DFT results

formula & space group & theory & remark & formation energy [eV per atom] & observed \\
\hline
KAsSe$_2$ & No. 9 & HSE06+D3 & - & -0.68 & - \\
AgTlTe$_2$ & No. 119 & r²SCAN+D3 & - & -0.03 & formation enthalpy = -71.51 kJ/mol, or -0.1853 eV/atom (298 K, EMF) \\
SnMnCo$_2$ & No. 225 & B3LYP & - & -0.04 & formation enthalpy = -62.41 kJ/mol, or -0.1617 eV/atom (powder, 298 K, high-temperature direct synthesis calorimetry) \\
orthorhombic tantalum(V) nitride & - & PBE0 & - & -1.16 & formation enthalpy = -849.8 kJ/mol (powder, high-temperature oxide melt drop solution calorimetry) \\
millerite (NiS) & R3m & BLYP & - & -0.30 & formation enthalpy = -82 kJ/mol (millerite, 298.15 K) \\
CuMg$_2$ & No. 70 & optB86b-vdW & - & -0.11 & formation enthalpy = -28.8 kJ/mol (298 K) \\
InKSe$_2$ & No. 15 & AM05 & - & -0.89 & - \\
neodymium aluminate perovskite & No. 167 & r²SCAN+D4 & - & -3.64 & formation enthalpy = -1794.1 kJ/mol (perovskite, 298 K) \\
Al$_5$Co$_2$ & No. 194 & HSEsol & - & -0.35 & formation enthalpy = -70 kcal/mol (298 K) \\
pyrite-type manganese diselenide & No. 205 & BEEF-vdW & - & -0.39 & formation enthalpy = -180.5 kJ/mol (298 K) \\
K2FeGe3Se8 & P21 & revPBE & it relaxed far from the starting structure & -0.54 & - \\
c-zirconium(IV) nitride & No. 220 & DFT-r2SCAN & - & -1.75 & - \\